Calculated properties

- trigonal In2O3 in P-3m1, trigonal: SevenNet-0 (machine-learned potential) energy difference ΔE with respect to the Ia-3 phase 154.3 meV per atom
- orthorhombic Mo2ReTaP4 in Pmm2, orthorhombic: DFT-PBE calculated density 9.586 g cm⁻³, mean nearest-neighbour distance 2.466 angstrom, a 3.198 angstrom, unit-cell parameter b 3.255 angstrom, unit cell dimension c 11.37 angstrom, ⟨dNN⟩ (Re site, 6-fold coordination) 2.473 angstrom
- rhombohedral Cu2Ni2Co in R3m, rhombohedral, -1.5% equibiaxial strain in (0001): DFT-PBE electronic DOS in a window of about ±0.2 eV centered on the Fermi energy 0.915 states/eV per atom, spin polarisation near the Fermi level -51.80 %, highest spin magnetic moment among all atomic sites 1.622 Bohr magnetons
- cubic AgBa2Sb in Fm-3m, cubic, +1.5% equibiaxial strain in (001): SevenNet-l3i5 (machine-learned potential) (remark: without LO-TO splitting) highest-frequency Γ mode without LO–TO splitting 73 1/cm
- tetragonal Ni5Fe2Cu3 in P4/mmm, tetragonal: DFT-PBE calculated density 8.609 g cm⁻³, mean nearest-neighbour distance 2.450 angstrom, a 2.937 angstrom, ⟨dNN⟩ (Cu site, 14-fold coordination) 2.633 angstrom
- monoclinic Ta2HfCaO8 in P2, monoclinic, under uniaxial strain of -2.4% in the [001] direction: HSE06@PBE calculated Eg^dir 5.988 eV
- Mo2Cr2CN3 in P-6m2, P-6m2 order with 20% unlike pairs: DFT (LDA) electronic DOS in a window of about ±0.4 eV centered on the Fermi energy 0.523 states/eV per atom
- monoclinic Zn2MgO3 in Cc, monoclinic: MACE-MPA-0 (machine-learned potential) energy relative to the Imm2 ordering -0.771 meV per atom
- rock-salt AgCl in Fm-3m, cubic: DFT (LDA) a 5.359 angstrom, calculated density 6.187 g cm⁻³, mean nearest-neighbour distance 2.679 angstrom, shortest Ag–X distance (X in the first shell) 2.679 angstrom, d_max from Ag to its first coordination shell 2.679 angstrom [measured: a = 5.549 Å (298 K), density 5.56 g/cm³ (cerargyrite, given as specific gravity)]
- tetragonal ordered Ca0.5Sr0.5O in P4/mmm, tetragonal: DFT (LDA) enthalpy of formation -3.34 eV per atom
- PtSnS3Se, atomically thin sheet: DFT-r2SCAN (remark: doubtful) electron affinity 5.05 eV
- monoclinic Pt3S2Se4 in C2/m, monoclinic, C2/m ordering, 44% unlike pairs: PBE+D3(BJ) (remark: doubtful) electronic DOS in a window of about ±0.2 eV centered on the Fermi energy 0.174 states/eV per atom
- oldhamite (CaS), +1.5% equibiaxial strain in (001): DFT-PBE (remark: without LO-TO splitting) highest-frequency Γ mode without LO–TO splitting 227 1/cm [measured: unstrained CaS (Fm-3m): highest zone-centre phonon 229 cm⁻¹ (single crystal, infrared reflection)]
- monoclinic InScYN3 in C2/m, monoclinic, [010]–[001] shear strain: +0.75%: DFT-r2SCAN mean nearest-neighbour distance 2.287 angstrom, shortest Sc–X distance (X in the first shell) 2.249 angstrom, d_max from Sc to its first coordination shell 2.373 angstrom
- NaFeN in P63mc, +0.5% biaxial strain in the (10-10) plane: DFT-r2SCAN calculated Eg^dir 0.930 eV
- tetragonal AlLiBa2O4 in P4/mmm, tetragonal: SevenNet-0 (machine-learned potential) (remark: without LO-TO splitting) highest-frequency Γ mode without LO–TO splitting 841 1/cm
- Ge2PBr, atomically thin sheet: DFT-HSE06 calculated Eg^dir 1.844 eV
- trigonal CdPb2SeTe2 in P3m1, trigonal, under 3 GPa: DFT-PBE elastic modulus C44 31.27 GPa, Poisson's ratio (Hill) 0.329, longitudinal wave velocity of the polycrystalline aggregate 3.293 km/s, vt (polycrystal) 1.661 km/s, Debye temperature from elastic constants 178.9 K
- Ga3AlAs4 in Pmm2: DFT-PBE calculated Eg^dir 0.520 eV [measured: Ga0.75Al0.25As (alloy, F-43m): band gap 1.81 eV (film, 300 K, direct, reflectivity)]
- orthorhombic Ni6CoMn in Pmm2, orthorhombic, under uniaxial strain of -1% in the [010] direction: MACE-MPA-0 (machine-learned potential) average volume per atom 11.1 Å³ per atom
- trigonal SnSi2Ge3 in P3m1, trigonal, under uniaxial strain of +1.6% in the [1-100] direction: DFT-PBEsol mean ε_trans -0.354 %
- orthorhombic ScIn2N3 in Cmc2_1, orthorhombic: DFT-PBE average volume per atom 15.6 Å³ per atom
- trigonal YLaO3 in P3m1, trigonal, (11-20) in-plane biaxial strain of -3.6%, no out-of-plane cell relaxation: GW (G₀W₀@PBE) calculated E_gap 5.54 eV
- trigonal Sn6Cu2Ag3Co in P-3m1, trigonal, under uniaxial strain of +1% in the [11-20] direction: DFT-PBEsol average volume per atom 19.9 Å³ per atom
- monoclinic ordered Sc0.5Al0.5N in C2/m, monoclinic, -0.8% equibiaxial strain in (010): DFT-PBE d_max from N to its first coordination shell 2.262 angstrom, relative change in the (010) interplanar spacing 0.342 %
- cubic HfSrBaGeO6 in F-43m, cubic: DFT-PBEsol (remark: doubtful) electron effective mass 0.45 m_e
- monoclinic GaZn2Li2Sb in Pm, monoclinic, -2.4% equibiaxial strain in (001): DFT-PBE electronic DOS in a window of about ±0.4 eV centered on the Fermi energy 0.160 states/eV per atom, strain energy Es 8.825 meV per atom, mean biaxial stress (tension positive) -3.332 GPa
- fluorite TiO2: SevenNet-0 (machine-learned potential) bulk modulus B0 264 GPa [measured: TiO2 (tetragonal): bulk modulus 210.6 GPa (single crystal, 293 K, Reuss value from single-crystal elastic constants)]
- orthorhombic Ni2MnDy2Si5 in Ibam, orthorhombic: DFT-PBE enthalpy of formation -0.75 eV per atom
- SrSc2Si2 in P4mm: PET-OMAD-S+D3(BJ) (machine-learned potential) enthalpy of formation -0.26 eV per atom
- TiSiC2 in P63mc: AM05 enthalpy of formation -0.08 eV per atom
- A-type Y2O3 in P-3m1, trigonal, +1% equibiaxial strain in (10-10): DFT-PBEsol (remark: without LO-TO splitting) highest-frequency Γ mode without LO–TO splitting 507 1/cm [measured: unstrained Y2O3 (Ia-3): highest zone-centre phonon 592 cm⁻¹ (powder, Raman)]